Computed values

According to PBE0@PBE, a two-dimensional (2D) nanosheet of ZrNCl (in-plane uniaxial ε = +1.5%, ⊥ shortest lattice translation) has an IP of 7.77 eV.
At the revTPSS level, TlAl2CAs (space group P4mm) (+1% biaxial strain in the (001) plane) (remark: doubtful) shows an average DOS within approximately ±0.2 eV of the Fermi level of 0.068 states/eV per atom.
At the rev-vdW-DF2 level, KLiTa<sub>2</sub>O<sub>6</sub> (space group R3, #146) (ε<sub>biax</sub> = +2.4% in the (0001) plane, all other strains zero) shows a hole conductivity effective mass (directional harmonic mean) of 1.617 m₀.
According to r2SCAN, 3C-SiC (space group F-43m) (+2% uniaxial strain along [001], other dimensions held) has a lowest optical-branch frequency at the BZ center (negative for an imaginary mode) of 779.5 1/cm.
At the PBE level, Ta<sub>2</sub>NbSbO<sub>10</sub> (space group Pm, #6) shows a m<sub>e</sub>* of 0.70 m₀.
At the MEAM (force field) level, L12 Pd3Fe (space group Pm-3m) (-1.2% biaxial strain in the (001) plane) shows a mean atomic volume of 14.1 Å^3/atom.
According to PBE, CeTi<sub>2</sub>Ge<sub>2</sub>Sb (space group P4mm, #99) has an a-axis lattice constant of 4.066 angstrom, a unit cell dimension c of 7.870 angstrom, a ρ of 6.416 g cm⁻³ and a mean NN distance of 2.804 angstrom.
At the PBEsol level, Ga5As3Sb2 (space group R3m) shows a formation energy per atom of -0.22 eV per atom.
According to PBE, BaZrTe<sub>3</sub> (space group P6<sub>3</sub>/mmc, #194) has a mean atomic volume of 34.9 Å^3/atom.
According to PET-MAD-S 1.6+D3(BJ) (machine-learned potential), TiSnS<sub>4</sub> (space group P-3m1, #164) has a mean atomic volume of 21.1 Å^3/atom.
According to PET-OMat-S (machine-learned potential), Hg2CuSn (space group Fm-3m) has a formation energy per atom of 0.29 eV per atom.
According to PBE, RuMo<sub>2</sub>Al (space group Fm-3m, #225) (using the RuCo<sub>2</sub>Al cell parameters) has a computed E<sub>gap</sub> of 0.00 eV.
According to LDA, demicheleite-(I) (BiSI) (space group Pnma, #62) has a m<sub>e</sub>* of 0.26 m₀.
At the r2SCAN level, Ga<sub>2</sub>AlSb<sub>3</sub> (space group Cm, #8) (Cm site ordering) shows a mean atomic volume of 29.1 Å^3/atom.
According to SCAN, ScInN<sub>2</sub> (space group P4/mmm, #123) (remark: doubtful) has a hole conductivity effective mass (directional harmonic mean) of 0.530 m₀.
As measured, AlNb3 (Pm-3n) has a bulk modulus of 177 GPa (powder). According to MACE-MPA-0 (machine-learned potential), AlNb<sub>3</sub> (space group R-3m, #166) has a bulk modulus B of 176 GPa.